First-principles data

| crystal | space group | system | functional | remark | result | lab value |
|---|---|---|---|---|---|---|
| CuPt-type AlInP₂ | - | (11-20)-oriented surface, t_film = 8.0 Å | DFT (PBEsol) | - | electron affinity 4.2 eV | - |
| BN (boron nitride) | P-6m2, no. 187 | nanosheet, 5 layers thick | rev-vdW-DF2 | - | theoretical smallest direct gap 4.439 eV | BN (hexagonal (layered), P63/mmc): smallest direct gap 6.42 eV (film, 300 K, photocurrent excitation spectroscopy) |
| HfSnSSe3 | P3m1 | Sb substituting for Se (site 1 of 3), 1 in 12 | PBE+D3(BJ) | - | substitution energy 2.4 eV | - |
| As₂Mn₂Sr | P-3m1, no. 164 | - | DFT (PBE) | not the ground state | theoretical band gap 0.0 eV | - |
| D024 Pd₃Ti | P6₃/mmc, no. 194 | (0001)-oriented surface, t_film = 11.3 Å | DFT (PBE) | - | surface energy 1.5 J/m² | - |
| HfTa2C3 | Immm | (001) surface, 14.4 Å film | r²SCAN+rVV10 | - | theoretical band gap 0.0 eV | - |
| CaO₆SrTi₂ | I-42m, no. 121 | (100)-oriented surface, t_film = 8.1 Å | DFT (PBEsol) | - | electron affinity 3.7 eV | - |
| MnPSe₃ (manganese selenophosphate) | - | nanosheet | DFT (PBE) | not the ground state | density of states within about 0.4 eV of the Fermi level 0.202 states/eV per atom; spin polarisation near the Fermi level 21.20 %; largest spin moment on one atom 4.275 μB | - |